We ran CAM-B3LYP on beryllium oxide (BeO) (space group P4<sub>2</sub>/mnm) (+1% biaxial strain parallel to (110)) and found that its calculated energy gap is 12.40 eV. When unstrained BeO (P63mc) is measured, the band gap is 10.59 eV (ground-state structure, not zinc-blende; at Γ).
We ran HSE06 on ZnSi (space group R-3m) (remark: doubtful: it relaxed to a cell whose proportions differ from the given one's by over 8%) and found that its calculated energy gap is 0.00 eV.
When TiNbVBi (space group I4/mmm) (-0.5% biaxial strain parallel to (100)) is calculated with r2SCAN+SOC, the calculated energy gap is 0.00 eV.
When AgAuIn4 (space group P4/mmm) is calculated with OFR2, the calculated energy gap is 0.00 eV.
When ZrTiC (space group P-62m) is calculated with PBEsol, the calculated energy gap is 0.00 eV.
We ran HISS on PtB (space group Cmcm) (on the lattice of NiB) and found that its calculated energy gap is 0.00 eV.
We ran HSE06 on MoV<sub>2</sub>C<sub>2</sub> (space group R-3m) and found that its calculated energy gap is 0.00 eV.
When Sr<sub>2</sub>PtAl (space group R3m) is calculated with HSE06, the calculated energy gap is 0.00 eV.
We ran r2SCAN-L on zinc germanate (Zn<sub>2</sub>GeO<sub>4</sub>) (space group Cmmm) and found that its calculated energy gap is 1.25 eV. Measurements on Zn2GeO4 (willemite, R-3) find a band gap of 4.6 eV.
We ran HSE06 on fergusonite LuNbO4 (space group C2/c) and found that its calculated energy gap is 5.23 eV.
When GdScO3 (space group Pnma) (+1% uniaxial strain along [100]) is calculated with HSE06, the calculated energy gap is 6.08 eV.
We ran LC-ωPBE on Bi<sub>2</sub>ZrO<sub>5</sub> (space group Cmc2<sub>1</sub>) and found that its calculated energy gap is 8.62 eV.
We ran HSE06 on HgCd<sub>3</sub>STe<sub>3</sub> (space group P3m1) and found that its calculated energy gap is 0.64 eV.
We ran GW (G0W0 from HSE06) on MgCd<sub>2</sub>WO<sub>6</sub> (space group R3) (under +4.5% shear between [0001] and [11-20]) and found that its calculated energy gap is 4.21 eV.
We ran PBEsol+DMFT on hexagonal WVS₂Se₂ (space group P6̄m2) and found that its calculated energy gap is 0.00 eV.
When HfSSe (space group P3m1) ((0001)-plane biaxial strain: -4.5%, cell clamped out of plane) is calculated with HSE06+D3(BJ), the calculated energy gap is 0.59 eV.
We ran LDA on K<sub>3</sub>PSe<sub>3</sub>S (space group Cm) and found that its calculated energy gap is 2.12 eV.
When NaLa<sub>2</sub>TaO<sub>6</sub> (space group P2<sub>1</sub>/c) (+2% [100] uniaxial strain) is calculated with r²SCAN, the calculated energy gap is 4.53 eV.
When dinickel boride (Ni<sub>2</sub>B) (space group I4/mcm) (+1% biaxial strain parallel to (001)) is calculated with r²SCAN, the calculated energy gap is 0.00 eV. In experiments on unstrained Ni2B (I4/mcm), the band gap is 0 eV (metallic, no gap).
When Ir5Pt3 (space group P4/mmm) is calculated with HISS, the calculated energy gap is 0.00 eV.
When CaInGeH (space group P3m1) is calculated with HISS, the calculated energy gap is 1.07 eV.
When PtSn<sub>2</sub> (space group I4/mcm) is calculated with vdW-DF3-opt1, the calculated energy gap is 0.00 eV.
We ran PBE0 on 2H-YCuO2 (space group P63/mmc) (-0.8% biaxial strain in the (10-10) plane) and found that its calculated energy gap is 4.67 eV. Measurements on unstrained YCuO2 (phase not stated) find an optical gap of 3.5 eV.
We ran HSE06 on GeSb<sub>4</sub>STe<sub>6</sub> (space group P-3m1) and found that its calculated energy gap is 0.48 eV.
When Mg<sub>2</sub>Y<sub>2</sub>Cu<sub>2</sub>As<sub>3</sub>P (space group Cm) is calculated with HSE06, the calculated energy gap is 0.86 eV.
When A15 trivanadium silicide is calculated with AM05, the calculated energy gap is 0.00 eV. Experiment gives it a band gap of 0 eV (a metal, no gap).
When BaZrN<sub>2</sub> (space group I-42d) is calculated with r²SCAN, the calculated energy gap is 2.65 eV. In the lab, BaZrN2 (P4/nmm) shows a band gap of 1.97 eV (polycrystal, optical absorption edge).
When FeCo<sub>4</sub>Pd (space group P3m1) is calculated with PBEsol+DMFT, the calculated energy gap is 0.00 eV.
We ran HSE06 on Ba<sub>2</sub>S<sub>3</sub> (space group Cmc2<sub>1</sub>) and found that its calculated energy gap is 2.77 eV.
We ran DD-r2SCANH on ordered Sc<sub>0.5</sub>Al<sub>0.5</sub>N (space group C2/m) and found that its calculated energy gap is 2.00 eV.
When Mg<sub>5</sub>ZnTe<sub>6</sub> (space group P-31m) (uniaxial [0001] strain of +2%, laterally clamped) is calculated with HSE06, the calculated energy gap is 0.54 eV.
When B<sub>7</sub>N<sub>5</sub>P<sub>2</sub> (space group I-4m2) (under 5 GPa pressure) is calculated with HSE06, the calculated energy gap is 1.52 eV.